Computed values

We ran PBE+D3(BJ) on TiReS3Te [#156] and found that its volume is 19.7 Å³/atom.
When rutile-type ZrO2 (-1.5% isotropic strain within the (001) plane) is calculated with PET-OMat-S+D3(BJ) (machine-learned potential), the volume is 12.6 Å³/atom. In the lab, unstrained ZrO2 (P21/c) shows a volume of 11.74 Å³/atom (diffraction).
We ran MACE-MPA-0 (machine-learned potential) on hexagonal PtSn (+2% uniaxial deformation along [1-100]) and found that its volume is 21.0 Å³/atom. When unstrained PtSn (P63/mmc) is measured, the volume is 19.81 Å³/atom (diffraction).
We ran PBE+D3(BJ) on InSbNP [#156] and found that its volume is 22.5 Å³/atom.
We ran PET-MAD-S 1.6 (machine-learned potential) on Al5PAs2Sb2 [#8] (-2.4% uniaxial deformation along [001]) and found that its volume is 24.5 Å³/atom.
We ran rSCAN on Sc3Al2BN6 [#156] and found that its volume is 11.7 Å³/atom.
We ran PBEsol+D3(BJ) on CdAlS2Cl [P2/m] (at 3 GPa) and found that its volume is 20.3 Å³/atom.
We ran MACE-MPA-0 (machine-learned potential) on Pb2LaNbO6 [#12] (+0.5% isotropic strain within the (010) plane) and found that its volume is 16.0 Å³/atom.